{"compound": "bcc iron", "measured": "saturation moment per atom 2.221 μB", "method": "DFT-PBEsol", "net magnetic moment [μB/atom]": 2.11}
{"compound": "Mn3Sn", "system": "(0001) film, about 8 Å thick, with Ni for the outermost Mn", "method": "DFT-r2SCAN", "net magnetic moment [μB/atom]": 1.41}
{"compound": "monoclinic TiSn2Se6", "space_group": "C2/m, #12", "system": "ultrathin sheet, 1 layer", "method": "DFT (LDA)", "density of states within about 0.2 eV of the Fermi level [states/eV per atom]": 0.279}
{"compound": "(10-10) hexagonal MgCd2Se3 surface", "space_group": "P63mc, #186", "system": "11.3 Å film", "method": "DFT-PBE", "surface energy [J/m2]": 0.29}
{"compound": "(110) double perovskite LiBa2ReO6 surface", "space_group": "Fm-3m, #225", "system": "5.7 Å film", "method": "DFT-PBEsol", "surface energy [J/m2]": 0.62}
{"compound": "MgCd2ZnO4", "space_group": "R3m", "system": "neutral Cd vacancy (site 2 of 2), 32-atom cell", "method": "DFT-PBEsol", "mean outward shift of the defect site's first shell of neighbours [Å]": 0.075, "largest shift of a host atom [Å]": 0.227}
{"compound": "orthorhombic Ga4Al2P3N3", "space_group": "C222, #21", "method": "DFT-r2SCAN", "formation energy [eV/atom]": -0.59}
{"compound": "CdHgS2", "space_group": "P3m1", "method": "MACE-MPA-0 (machine-learned potential)", "formation energy [eV/atom]": -0.39}
{"compound": "α-tin monosulfide", "system": "ultrathin sheet, 1 layer", "measured": "SnS (Pnma): electron affinity 3.65 eV (single crystal, 300 K, XPS and IPES)", "method": "DFT-HSE06", "electron affinity [eV]": 2.88}
{"compound": "orthorhombic hafnium germanate (HfGeO4)", "space_group": "Cmmm, #65", "system": "(100) facet, 9.7 Å film", "method": "DFT-PBEsol", "remark": "doubtful: it includes the strain energy of another functional's geometry", "surface energy [J/m2]": 1.11}
{"compound": "Zr2Ti2CrN5", "space_group": "Immm", "method": "SevenNet-0 (machine-learned potential)", "lowest optical phonon at the zone centre (negative if imaginary) [cm⁻¹]": 55.73}
{"compound": "triclinic CdIn2SeS3", "space_group": "P1, #1", "method": "rSCAN", "hole mass (harmonic mean over directions) [m_e]": 0.469}
{"compound": "(110) monoclinic CdBiS2Br surface", "space_group": "C2/m, #12", "system": "7.8 Å film", "method": "MACE-MPA-0 (machine-learned potential)", "surface energy [J/m2]": 0.22}
{"compound": "K4IrO4", "space_group": "I4/m", "method": "DFT-HSE06", "computed gap between filled and empty levels [eV]": 2.288, "largest spin moment on one atom [μB]": 1.242}
{"compound": "CdZn4S5", "space_group": "Cm", "system": "neutral Zn vacancy (site 4 of 4), 30-atom cell", "measured": "CdZn4S5 (alloy, F-43m): band gap 3.25 eV (film, 190 nm, optical absorption)", "method": "DFT-PBE", "remark": "doubtful: the moment doesn't fit the electron count, so bands are partly filled on this k-mesh", "computed widest gap near the Fermi level [eV]": 1.658, "computed gap between filled and empty levels [eV]": 0.000}
{"compound": "(110) tetragonal ordered Hf0.5Ti0.5Se2 surface", "space_group": "I41/amd, #141", "system": "12.5 Å film", "method": "PET-MAD-S 1.6 (machine-learned potential)", "surface energy [J/m2]": 0.29}
{"compound": "Ba2CuO2Cl", "space_group": "R-3m", "system": "neutral O interstitial, 24-atom cell", "method": "DFT-PBEsol", "largest shift of a host atom [Å]": 0.231}
{"compound": "IrAl", "system": "thin (110)-oriented layer, about 11 Å thick, with Pt for the outermost Al", "method": "DFT (LDA)", "work function [eV]": 6.17}
{"compound": "tetragonal GeSi11", "space_group": "P-4m2, #115", "system": "B-for-Si substitution (site 4 of 6), 9.09% B", "method": "DFT (LDA)", "computed gap between filled and empty levels [eV]": 0.000}
{"compound": "CuCdAsBr", "system": "ultrathin sheet", "method": "DFT-PBEsol", "lattice constant a [Å]": 3.905, "height between the outermost atoms [Å]": 4.165}
{"compound": "(010) orthorhombic ordered Hf0.5Zr0.5O2 surface", "space_group": "Pmmn, #59", "system": "7.1 Å film", "method": "DFT-PBEsol", "ionization energy [eV]": 5.85}
{"compound": "triclinic Ga6PAs3Sb2", "space_group": "P1, #1", "system": "neutral Ga-on-As antisite defect (site 3 of 3), 24-atom cell, from the pure elements", "method": "DFT-PBE", "remark": "doubtful", "formation energy [eV]": 1.19}
{"compound": "trigonal ScVBr6", "space_group": "P-31m, #162", "method": "DFT (LDA)", "remark": "doubtful", "density of states within about 0.4 eV of the Fermi level [states/eV per atom]": 0.440, "spin polarisation near the Fermi level [%]": 96.14}
{"compound": "cubic Laves phase ScIr2", "system": "Ti-for-Sc substitution, 1 in 8", "method": "DFT-PBEsol", "lattice constant a [Å]": 7.314, "mean distance from the doped site to its 16 nearest neighbours [Å]": 3.038, "change in volume per atom [%]": -0.622}